Ti2CN(110) (space group P4/mmm) (8.6 Å thick layer) was studied in DFT (PBE), where its average nearest-neighbor distance equals 2.076 Å, its film thickness (nucleus to nucleus) equals 6.565 Å and its shortest interatomic distance d_min equals 1.985 Å. Within DFT (PBEsol), Zn at the Al position (Zn(Al)) in D03-ordered Fe3Al (1 out of 8) is found to have a unit cell dimension a of 5.662 Å, an average of the 8 shortest interatomic distances from the doping site of 2.445 Å and a relative change in volume per atom of 0.119 %. Within AM05, La2Bi(100) (space group I4/mmm) (9.3 Å thick layer) is found to have a surface energy of 0.93 J/m2. Y4PS3 (space group Pm-3m) was studied in DFT (PBE), where its E_f equals -1.97 eV/atom. CdAl (space group R-3m) was studied in PBE+D3, where its E_f equals 0.11 eV/atom. Within r2SCAN meta-GGA, BaIn2SiGe(100) (space group I4mm) (4.6 Å thick layer) (remark: doubtful: it includes the strain energy of another functional's geometry) is found to have a surface energy of 0.45 J/m2. Within SevenNet-l3i5 (machine-learned potential), a neutral vacant C site (Va(C)) in TaVC (space group P3m1) (27-atom supercell, elemental reference states) is found to have an E_form of 2.20 eV. Within r²SCAN+rVV10, Cu2GeSe3(010) (space group Cc) (11.9 Å thick layer) is found to have an electron affinity of 4.62 eV. As at the Ge position (As(Ge)) (site 1 of 4) in W3Mo2Ge4Si6 (space group I4mm) (As doping level: 25%) was studied in DFT (PBE), where its average DOS within approximately ±0.4 eV of the Fermi level equals 0.263 states/eV per atom. Within DFT (PBEsol), fct PtFe(110) (5.7 Å thick layer) is found to have an average nearest-neighbor distance of 2.627 Å, a film thickness (nucleus to nucleus) of 3.752 Å and a shortest interatomic distance d_min of 2.615 Å. A two-dimensional crystal of BiSbSeTe2 (space group C2/m) (2 ML) was studied in HSE06@PBE, where its calculated direct band gap equals 0.759 eV. Within DFT (PBEsol), monoclinic LaTaO4(001) (3.8 Å thick layer) is found to have an electron affinity of 1.55 eV. Within DFT (PBE), Mg5S3Te2(100) (space group I-4m2) (6.4 Å thick layer) is found to have a surface energy of 0.44 J/m2. A neutral vacant N site (Va(N)) (site 1 of 2) in Hf5CN4 (space group R-3m) (30-atom supercell, elemental reference states) was studied in DFT (PBEsol), where its E_form equals 3.52 eV. Within r2SCAN meta-GGA, C at the N position (C(N)) (next to 3 Al and 3 Sc) in ScAlN2 (space group C2/m) (1 out of 24) is found to have an energy of substitution of 4.36 eV. Within PET-OMAD-S (machine-learned potential), a neutral vacant Ge site (Va(Ge)) (site 5 of 9) in Ge9Si (space group R3m) (40-atom cell, Si-rich growth conditions) is found to have an E_form of 2.08 eV. The (11-20) surface of ZrMoN2 (space group P-6m2) (4.5 Å film) was studied in DFT (PBEsol), where its average nearest-neighbor distance equals 2.039 Å, its film thickness (nucleus to nucleus) equals 3.028 Å and its shortest interatomic distance d_min equals 2.009 Å. The (100) surface of Al5P4As (space group I-4) (13.2 Å film) was studied in DFT-LDA (remark: doubtful: it includes the strain energy of another functional's geometry), where its surface energy equals 1.69 J/m2. wurtzite MgTe(10-10) (4.0 Å thick layer) was studied in DFT (PBEsol), where its surface energy equals 0.30 J/m2. Within PET-MAD-S 1.6 (machine-learned potential), W2Si3Ge(010) (space group Amm2) (4.6 Å thick layer) is found to have a surface energy of 2.08 J/m2. Within DFT (PBE), Hf at the Zr position (Hf(Zr)) in ZrN (space group I4/mmm) (-0.75% biaxial strain in the (001) plane, 1/16 doping) is found to have a unit cell dimension a of 3.224 Å, a unit-cell edge length c of 4.607 Å, an average of the 6 shortest interatomic distances from the doping site of 2.252 Å and a relative change in volume per atom of -0.111 %. Within MS2, a two-dimensional crystal of InSbSTe2 (space group R3m) (2 ML) (remark: doubtful) is found to have an electron affinity of 5.36 eV. TiO2 (space group P42/nmc) was studied in DFT-LDA, where its volume per atom equals 9.3 Å³ per atom. Measurements on TiO2 (P42/mnm) find a volume of 10.39 Å³/atom (diffraction). Within DFT (PBEsol), the (110) surface of Hf6C5 (space group C2/m) (14.1 Å film) is found to have a vacuum work function of 2.38 eV.